Computed values

orthorhombic MgBaLiNaP2 (Pmc2_1) by DFT-r2SCAN -> volume 22.8 Å³/atom
PdBi2 (Fm-3m) by r2SCAN+rVV10 -> volume 25.9 Å³/atom [experiment: PdBi2 (I4/mmm): volume 24.46 Å³/atom (diffraction)]
cubic CdMg3Se4 (P-43m) by DFT-HSE06 -> calculated band gap 3.03 eV
orthorhombic silver zinc tin sulfide (Pmn2_1) by r2SCAN+rVV10 -> magnetic moment 0.00 μB/atom
monoclinic iron(III) niobate(0 1 1) surface (P2/c) by r2SCAN+U -> surface energy 1.08 J/m2
orthorhombic NbTa3C4 (Cmmm) by DFT-r2SCAN -> density 12.74 g/cm³, energy above competing phases 9 meV/atom, cohesive energy 8.27 eV/atom, states at Fermi level 0.31 per eV per atom
monoclinic Sn4Te3Se (Pm), temperature: 900, bands: hse06, carriers: electrons, doping: 19 by phonons at Γ and the response to a field (r2SCAN+rVV10) -> static permittivity, as AMSET was given it 36.4, polar phonon's effective energy 16 meV
Sr3SiO (Pnma) by DFT-r2SCAN -> density 3.97 g/cm³, energy above competing phases -19 meV/atom, cohesive energy 4.07 eV/atom
tetragonal gadolinium oxybromide (P4/nmm) by r2SCAN+rVV10 (remark: without scattering by spins) -> lattice thermal conductivity along a at 300 K by the Boltzmann equation in r2SCAN 9.61 W/(m K), lattice thermal conductivity along b at 300 K by the Boltzmann equation in r2SCAN 9.61 W/(m K), lattice thermal conductivity along c at 300 K by the Boltzmann equation in r2SCAN 1.19 W/(m K), mean lattice thermal conductivity with one isotope of each element at 300 K by the Boltzmann equation in r2SCAN 6.88 W/(m K), lattice thermal conductivity in its best direction at 300 K by the Boltzmann equation in r2SCAN 9.61 W/(m K)
tetragonal Sn4Mn4Ca3Na(0 0 1) surface (P4mm) by DFT-r2SCAN -> surface energy 0.42 J/m2
PtGa2V2Te7 (P63/mmc) by Boltzmann equation in r2SCAN+D4 -> share of the lattice thermal conductivity that is tunnelling between modes at 300 K by the Boltzmann equation in r2SCAN 1.00 %, mean width of the phonons, as a share of their frequency, in r2SCAN with dispersion forces at 300 K 0.7 %
Bi8SiF6 (P1) by DFT-r2SCAN -> formation energy -1.53 eV/atom